Crystal	Space group	System	Method	Remark	Result	expt.
Li₃Ni₁₁As₇	Pm	-	PBE	-	magnetic moment 0.00 μB/atom	-
alpha-germanium(II) telluride	-	-	PBE	-	volume 28.4 Å³/atom	GeTe (Fm-3m): volume = 27.16 Å³/atom (diffraction)
cubic lead(II) titanate	Pm-3m	-	PBE	-	formation energy -2.27 eV/atom	PbTiO3 (macedonite, P4mm): formation enthalpy = -1198.7 kJ/mol (298.15 K)
SiGe	C2/c	-	PBE	-	volume 22.1 Å³/atom	-
HfZrO4	R-3m	-	LAK	-	electron effective mass 1.06 m_e	-
SnGeSe₂	Pmn2₁	+1.6% biaxial strain in (010), no Poisson relaxation	rev-vdW-DF2	-	mean distance to the nearest neighbour 2.685 Å; shortest distance from Ge to its first shell of neighbours 2.583 Å; longest distance from Ge to its first shell of neighbours 2.655 Å	-
AlBNSb	P-6m2	-	vdW-DF-cx	without LO-TO splitting	highest zone-center phonon 914 cm-1	-
SnMoS₄	P-6m2	at a pressure of 0.5 GPa	HSE06@PBE	-	calculated smallest direct gap 1.626 eV	-
ScH3O3	P63/m	-	PBEsol	-	lowest optical phonon at the zone centre (negative if imaginary) 172.9 cm⁻¹; mean electronic relative permittivity 3.765; long-wavelength refractive index (mean over directions) 1.940; birefringence (extraordinary less ordinary index) 0.154	-
Fe5Co6Pt	Pmmm	-	PET-OMat-S (machine-learned potential)	without LO-TO splitting	highest zone-center phonon 300 cm-1	-
GeSi3O8	R3m	-	HSE06@PBE	-	calculated smallest direct gap 6.656 eV	-
PbSnS2	P4mm	-	rev-vdW-DF2	-	density 6.368 g/cm³; mean distance to the nearest neighbour 2.776 Å; lattice constant a 5.003 Å; lattice constant c 4.064 Å; mean distance from the S site to its 4 nearest neighbours 2.804 Å	PbSnS2 (teallite, GeS type, Pnma): density = 6.501 g/cm³ (298 K, X-ray diffraction)